First-principles data

PbTiSe3 (Amm2) (on the lattice of PbTiS3) was studied in GGA-PBE (remark: doubtful), where its D(E) averaged from about 0.2 eV below to about 0.2 eV above EF equals 0.097 states/eV per atom.
PdPt3GeSi3 (Pm) ((100) biaxial strain, ε∥ = +4.5%, ε⊥ = 0) was studied in r2SCAN meta-GGA, where its D(E) averaged from about 0.2 eV below to about 0.2 eV above EF equals 0.292 states/eV per atom.
Within WC, Fe2CoPd5 (P4/mmm) (-0.75% biaxial strain in the (100) plane) is found to have a D(E) averaged from about 0.2 eV below to about 0.2 eV above EF of 0.682 states/eV per atom, a spin polarisation near the Fermi level of -55.04 % and a highest spin moment of any atom of 3.131 μ_B.
TiW4Ru5 (P4/mmm) (+1.6% biaxial strain in the (001) plane) was studied in GGA-PBEsol, where its D(E) averaged from about 0.2 eV below to about 0.2 eV above EF equals 0.852 states/eV per atom and its ⟨σ∥⟩ (tension positive) equals 6.616 GPa.
MoReO6 (P4/mmm) (under 7.5 GPa pressure) was studied in optB88-vdW, where its D(E) averaged from about 0.2 eV below to about 0.2 eV above EF equals 0.157 states/eV per atom.
TiAl (titanium monoaluminide) (P-6m2) ((11-20) biaxial strain, ε∥ = +1.6%, ε⊥ = 0) was studied in GGA-PBEsol, where its D(E) averaged from about 0.2 eV below to about 0.2 eV above EF equals 1.285 states/eV per atom, its Fermi-surface average of vF equals 2.887 10⁵ m/s, its strain energy Es equals 6.218 meV per atom and its ⟨σ∥⟩ (tension positive) equals 3.777 GPa.
Within GGA-PBEsol, InGaNSb (P3m1) is found to have a D(E) averaged from about 0.2 eV below to about 0.2 eV above EF of 0.213 states/eV per atom.
Within GGA-PBEsol, D022 GaMn3 (I4/mmm) is found to have a D(E) averaged from about 0.2 eV below to about 0.2 eV above EF of 0.870 states/eV per atom, a Fermi-surface average of vF of 2.807 10⁵ m/s, a spin polarisation near the Fermi level of -49.27 % and a highest spin moment of any atom of 2.490 μ_B. Experiment gives GaMn3 (I4/mmm) an ordered moment of 2 μB (powder, for Mn, neutron diffraction).